Simulation summary

Task: estimate the GGA-PBEsol result for Co4PtAl5 in P4/mmm.
Answer: bulk modulus B0 196 GPa

Task: estimate the AM05 result for K2CdGeCl6 in R3.
Answer: calculated Eg (direct) 2.691 eV

Task: estimate the r²SCAN+D3(BJ) result for HfZr3O8 in P1 (remark: doubtful: it includes the strain energy of another functional's geometry).
Answer: ΔEf -3.79 eV per atom

Q: What does PET-OMAD-S (machine-learned potential) give for CaZn4Te5 in I-4m2 (remark: doubtful: the cell is unstable against strain in DFT)?
A: The elastic stiffness coefficient c11 is 70.29 GPa, the elastic stiffness coefficient c12 is 19.30 GPa, the elastic stiffness coefficient c13 is 35.66 GPa, the elastic stiffness coefficient c33 is 64.28 GPa and the elastic stiffness coefficient c44 is -94.20 GPa.

Task: estimate the MACE-MPA-0 (machine-learned potential) result for Y6NbO12 in R-3.
Answer: cell volume per atom 14.0 Å^3/atom

Task: estimate the DFT-LDA result for Ga4P2AsSb in P3m1.
Answer: cell volume per atom 22.5 Å^3/atom

Q: What does PBEsol+SOC give for CrSn4 in Im-3m?
A: The electronic density of states near the Fermi level (within about 0.2 eV) is 0.624 states/eV per atom, the maximum local spin moment is 2.692 μB and the largest magnitude of the atomic orbital moment μL is 0.008 μB.

Q: What does r²SCAN give for CaB2SiO6 in R-3 (ε_biax = +2% in the (11-20) plane)?
A: The cell parameter along the c axis is 15.62 angstrom, the mass density is 3.179 g/cm³, the average distance from each atom to its closest neighbor is 1.521 angstrom, the minimum first-shell coordination distance d_min of Si is 1.778 angstrom, the maximum first-shell Si–neighbour separation r_max is 1.823 angstrom and the lattice strain Δd/d0 of the (11-20) planes is -0.974 %.

Task: estimate the PET-OMat-S (machine-learned potential) result for Ta4W5 in P-3m1.
Answer: lowest optical phonon frequency at Γ (imaginary shown as negative) 95.85 cm⁻¹

Task: estimate the r²SCAN result for Ta3P5 in Cmcm (ε_biax = +3% in the (010) plane) (remark: without LO-TO splitting).
Answer: highest Γ-point phonon frequency 418 cm⁻¹

Task: estimate the GGA-PBEsol result for Al3PAsSb in Cm.
Answer: transverse acoustic velocity vT in polycrystalline form 3.221 km s⁻¹ and Debye temperature derived from elastic moduli 370.3 K

Q: What does GGA-PBEsol give for TiSiC2 in P3m1 (under an applied pressure of 3 GPa)?
A: The cell volume per atom is 11.3 Å^3/atom.

Q: What does GGA-PBEsol give for HfTi5In2 in Cmmm?
A: The arithmetic mean of the Voigt and Reuss shear moduli is 63.84 GPa, the polycrystalline Young's modulus (Hill) is 161.7 GPa, the highest Gamma-point phonon wavenumber of the calculated cell is 251.0 cm⁻¹, the alloy formation enthalpy from the I4/mmm parent compounds Ti3In and Hf3In is 25.72 meV per atom, the νH is 0.266 and the longitudinal wave velocity of the polycrystalline aggregate is 5.201 km s⁻¹.

Task: estimate the r²SCAN result for Mg4SnC2Sb in P-6m2 (remark: without LO-TO splitting).
Answer: highest Γ-point phonon frequency 508 cm⁻¹

Task: estimate the r²SCAN result for Ba4Cd2BiAsSb2 in Pm.
Answer: mass density 5.829 g/cm³, average distance from each atom to its closest neighbor 3.093 angstrom, lattice constant a 8.726 angstrom, unit-cell edge length b 4.943 angstrom, cell parameter along the c axis 8.979 angstrom and conventional unit cell angle β 106.8 degrees

Q: What does vdW-DF-cx give for KHBr2 in R-3m (uniaxial strain ∥ [1-100]: -3.6%, transverse dimensions constant)?
A: The calculated Eg (direct) is 5.049 eV.

Q: What does r²SCAN+D3(BJ)+SOC give for In2AlSbAs2 in Cm?
A: The cell volume per atom is 28.1 Å^3/atom.

Task: estimate the BEEF-vdW result for Y2PtIn in P4/mmm.
Answer: electronic density of states near the Fermi level (within about 0.2 eV) 0.654 states/eV per atom

Q: What does GGA-PBEsol give for wolframite-type MgMoO4 (biaxially strained by -3.6% in the (001) plane, cell otherwise fixed)?
A: The static dielectric constant κ is 14.8.
As measured, unstrained MgMoO4 (C2/m) has a static permittivity of 7 (polycrystal, microwave measurement).

Task: estimate the HSE result for Ni3In2Ge in P6/mmm (biaxially strained by -2.4% in the (11-20) plane, cell otherwise fixed).
Answer: lowest optical phonon frequency at Γ (imaginary shown as negative) 36.46 cm⁻¹

Q: What does MACE-MPA-0 (machine-learned potential) give for BaPtIn5 in P4/mmm?
A: The lowest optical phonon frequency at Γ (imaginary shown as negative) is 39.63 cm⁻¹.

Task: estimate the rev-vdW-DF2 result for B3N2Sb in P3m1.
Answer: electronic density of states near the Fermi level (within about 0.2 eV) 0.164 states/eV per atom

Task: estimate the HSE result for Cu2CaGeTe4 in I-42m (ε_biax = -0.8% in the (100) plane).
Answer: cell parameter along the c axis 11.29 angstrom, mass density 5.111 g/cm³, average distance from each atom to its closest neighbor 2.664 angstrom, minimum first-shell coordination distance d_min of Ge 2.595 angstrom, maximum first-shell Ge–neighbour separation r_max 2.595 angstrom and lattice strain Δd/d0 of the (100) planes 1.037 %

Task: estimate the DFT-LDA result for Co2AlSi2 in P-3m1.
Answer: electronic density of states near the Fermi level (within about 0.2 eV) 0.290 states/eV per atom

Task: estimate the HSE result for BeMg3Se4 in I-42m (using the BeMg3S4 cell parameters).
Answer: calculated Eg (direct) 3.744 eV

Q: What does HSE give for MnNiIrPt in Pmmm (using the VNiIrPt cell parameters)?
A: The calculated bandgap energy is 0.00 eV.

Task: estimate the GGA-PBEsol result for Sr6SnS8 in Fm-3m (remark: doubtful).
Answer: mean electronic dielectric constant ε∞ 4.889 and orientationally averaged refractive index in the long-wavelength limit 2.211

Task: estimate the MACE-MPA-0 (machine-learned potential) result for Zr2SnN in P63/mmc.
Answer: bulk modulus B0 165 GPa

Q: What does PET-OMat-S (machine-learned potential) give for CdZn3Se2Te2 in R3m (+2.25% uniaxial strain along [11-20])?
A: The lowest optical phonon frequency at Γ (imaginary shown as negative) is 27.83 cm⁻¹.

Q: What does HSE give for InGa6As5Sb2 in Imm2?
A: The calculated bandgap energy is 0.53 eV.

Q: What does GGA-PBEsol give for Ca3CdO4 in Pmmm (-1.5% biaxial strain in the (001) plane)?
A: The calculated Eg (direct) is 2.733 eV.

Task: estimate the r²SCAN result for In2SbAsS6 in Pmn21.
Answer: transverse acoustic velocity vT in polycrystalline form 1.659 km s⁻¹ and Debye temperature derived from elastic moduli 189.3 K